{"formula": "tetragonal H6PNO4", "case": "point defect Sb_P, substitution level 1/4", "xc": "vdW-DF-cx", "calculated widest gap near the Fermi level [eV]": 3.737, "calculated gap between filled and empty levels [eV]": 3.737, "expt.": "undoped H6PNO4 (I-42d): optical gap = 6.8 eV (approximate one-photon absorption edge)"}
{"formula": "tantalum chromium oxide Ta2Cr2O11", "sg": "R-3m", "case": "point defect S_O (site 3 of 3), substitution level 1/22", "xc": "vdW-DF-C09", "calculated widest gap near the Fermi level [eV]": 1.046, "calculated gap between filled and empty levels [eV]": 1.046}
{"formula": "Ge5Si2", "sg": "R3m", "xc": "rVV10", "calculated widest gap near the Fermi level [eV]": 0.300, "calculated gap between filled and empty levels [eV]": 0.300}
{"formula": "zinc orthosilicate (Zn2SiO4)", "sg": "I-42d", "xc": "HSE06", "calculated widest gap near the Fermi level [eV]": 4.740, "calculated gap between filled and empty levels [eV]": 4.740, "expt.": "Zn2SiO4 (willemite, R-3): band gap = 5.4 eV"}
{"formula": "cadmium zinc oxide Cd5ZnO6", "sg": "C2/m", "case": "point defect H_O (site 1 of 2), substitution level 1/18", "xc": "HSE06", "calculated widest gap near the Fermi level [eV]": 1.612, "calculated gap between filled and empty levels [eV]": 0.000, "expt.": "Cd5ZnO6 (alloy, Fm-3m): band gap = 1.09 eV (film, ARPES)"}
{"formula": "Mo2KO2Cl7", "sg": "C2/c", "xc": "PBEsol0", "calculated widest gap near the Fermi level [eV]": 3.273, "calculated gap between filled and empty levels [eV]": 3.273, "largest spin moment on one atom [μB]": 0.454}
{"formula": "rhombohedral tetraaluminium tricarbide", "case": "point defect Ag_Al (site 1 of 2), substitution level 1/16", "xc": "r2SCAN", "remark": "doubtful: the moment doesn't fit the electron count, so bands are partly filled on this k-mesh", "calculated widest gap near the Fermi level [eV]": 0.511, "calculated gap between filled and empty levels [eV]": 0.000, "expt.": "undoped Al4C3 (R-3m): band gap = 2.0 eV (approximate value)"}
{"formula": "AlICl6", "sg": "P21", "case": "point defect Br_I, substitution level 1/6", "xc": "HSE06+D3(BJ)", "calculated widest gap near the Fermi level [eV]": 2.770, "calculated gap between filled and empty levels [eV]": 2.770}
{"formula": "lanthanum indium oxide (LaInO3)", "sg": "P63/mmc", "case": "point defect Ba_La, substitution level 1/6", "xc": "AM05", "calculated widest gap near the Fermi level [eV]": 2.182, "calculated gap between filled and empty levels [eV]": 0.000}
{"formula": "In2AlP2As", "sg": "Cm", "xc": "evGW@r²SCAN", "calculated widest gap near the Fermi level [eV]": 1.722, "calculated gap between filled and empty levels [eV]": 1.722}
{"formula": "RbLuO2", "sg": "P63/mmc", "case": "neutral Li interstitial, 32-atom cell", "xc": "PBEsol+D3(BJ)", "calculated widest gap near the Fermi level [eV]": 3.169, "calculated gap between filled and empty levels [eV]": 0.000}
{"formula": "BaYAgS2Se", "sg": "Cmcm", "case": "Sb substituting for Se, 1 in 6", "xc": "r2SCAN", "calculated widest gap near the Fermi level [eV]": 1.141, "calculated gap between filled and empty levels [eV]": 0.000}
{"formula": "triclinic W2La2O9", "case": "point defect Hf_W (5-fold site), substitution level 1/4", "xc": "HSE06", "calculated widest gap near the Fermi level [eV]": 2.432, "calculated gap between filled and empty levels [eV]": 2.070, "net spin moment of the cell [μB]": 2, "largest spin moment on one atom [μB]": 0.776}
{"formula": "indium gallium aluminum antimonide InGaAl2Sb4", "sg": "I-4", "case": "point defect Pb_In, substitution level 1/5", "xc": "HSE06", "calculated widest gap near the Fermi level [eV]": 0.832, "calculated gap between filled and empty levels [eV]": 0.000}
{"formula": "V2MgO2F6", "sg": "C2", "case": "point defect O_i^{0}, 33-site supercell", "xc": "HSE06", "remark": "doubtful", "calculated widest gap near the Fermi level [eV]": 3.030}
{"formula": "copper indium gallium sulfide Cu2InGaS4", "sg": "I-42m", "case": "point defect Ag_Cu, 25% Ag-doped", "xc": "TPSS", "calculated widest gap near the Fermi level [eV]": 0.324, "calculated gap between filled and empty levels [eV]": 0.324}
{"formula": "hafnium zirconium nickel antimonide Hf2ZrNi4Sb4", "sg": "I-42m", "case": "point defect Sb_i^{0}, 33-site supercell", "xc": "PBEsol+U", "calculated widest gap near the Fermi level [eV]": 0.246, "calculated gap between filled and empty levels [eV]": 0.000}
{"formula": "chalcopyrite AISe", "sg": "I-42d", "case": "point defect Na_Ag, substitution level 1/8", "xc": "PBEsol0", "calculated widest gap near the Fermi level [eV]": 1.636, "calculated gap between filled and empty levels [eV]": 1.636, "expt.": "undoped AgInSe2 (chalcopyrite, I-42d): band gap = 1.24 eV (300 K)"}
{"formula": "sodium cadmium indium sulfide NaCd2InS4", "sg": "I-42m", "case": "point defect Na_In^{0}, 32-site supercell", "xc": "r2SCAN", "calculated widest gap near the Fermi level [eV]": 1.936, "calculated gap between filled and empty levels [eV]": 0.000}
{"formula": "cassiterite (tin(IV) oxide)", "case": "point defect P_O, 12.5% P-doped", "xc": "DD-r²SCANH", "calculated widest gap near the Fermi level [eV]": 1.655, "calculated gap between filled and empty levels [eV]": 1.655, "net spin moment of the cell [μB]": 1, "largest spin moment on one atom [μB]": 0.582, "expt.": "undoped SnO2 (rutile, P42/mnm): band gap = 3.7 eV (0 K)"}
{"formula": "nickelous oxide (NiO)", "sg": "R-3m", "case": "point defect Hf_Ni, substitution level 1/14", "xc": "optB86b-vdW+U", "calculated widest gap near the Fermi level [eV]": 2.686, "calculated gap between filled and empty levels [eV]": 0.000, "expt.": "undoped NiO (R-3m): band gap = 4.0 eV (powder, O K-edge x-ray emission and absorption)"}
{"formula": "AgCuInGaSe4", "sg": "I-4", "xc": "HSE06", "calculated widest gap near the Fermi level [eV]": 1.004, "calculated gap between filled and empty levels [eV]": 1.004}
{"formula": "Bi2O2ClBr", "sg": "P4mm", "xc": "LDA", "calculated widest gap near the Fermi level [eV]": 2.235, "calculated gap between filled and empty levels [eV]": 2.235}
{"formula": "Ga2Al2P3As", "sg": "Pm", "xc": "HSE06", "calculated widest gap near the Fermi level [eV]": 2.057, "calculated gap between filled and empty levels [eV]": 2.057}
{"formula": "stannite-type ZnCu2SiTe4", "case": "point defect Au_Si, substitution level 1/4", "xc": "HSE06", "calculated widest gap near the Fermi level [eV]": 0.499, "calculated gap between filled and empty levels [eV]": 0.000, "expt.": "undoped ZnCu2SiTe4 (stannite, I-42m): band gap = 1.47 eV (300 K, direct)"}
{"formula": "scandium aluminum nitride ScAlN2", "sg": "Pmc21", "case": "point defect V_N^{0} (4-fold site), 32-site supercell", "xc": "RS-DDH", "calculated widest gap near the Fermi level [eV]": 1.309, "calculated gap between filled and empty levels [eV]": 0.594, "net spin moment of the cell [μB]": 1, "largest spin moment on one atom [μB]": 0.114}
{"formula": "gallium telluride Ga7Te10", "sg": "R32", "case": "point defect Cr_Te (site 5 of 5), substitution level 1/20", "xc": "r2SCAN", "calculated widest gap near the Fermi level [eV]": 0.410, "calculated gap between filled and empty levels [eV]": 0.410}
{"formula": "scheelite-type zirconium(IV) silicate", "xc": "TM", "calculated widest gap near the Fermi level [eV]": 4.301, "calculated gap between filled and empty levels [eV]": 4.301, "expt.": "ZrSiO4 (I41/amd): band gap = 7.1 eV (estimate from synchrotron-excited luminescence spectra)"}
{"formula": "uranium bismuth oxide UBi2O6", "sg": "P-3m1", "xc": "HSE06", "calculated widest gap near the Fermi level [eV]": 2.919, "calculated gap between filled and empty levels [eV]": 2.919}
{"formula": "barium zirconium oxide (BaZrO3)", "sg": "I4/mcm", "case": "point defect Ca_Zr, 25% Ca-doped", "xc": "LDA", "calculated widest gap near the Fermi level [eV]": 3.367, "calculated gap between filled and empty levels [eV]": 0.000, "expt.": "undoped BaZrO3 (cubic perovskite, Pm-3m): band gap = 5.3 eV"}
{"formula": "chromium dinitride (CrN2)", "sg": "P63/mmc", "case": "point defect O_i^{0}, 54-site supercell", "xc": "HSE06", "calculated widest gap near the Fermi level [eV]": 0.565, "calculated gap between filled and empty levels [eV]": 0.565}
{"formula": "indium aluminum antimonide In3AlSb4", "sg": "R3m", "xc": "HSE06", "calculated widest gap near the Fermi level [eV]": 0.727, "calculated gap between filled and empty levels [eV]": 0.727}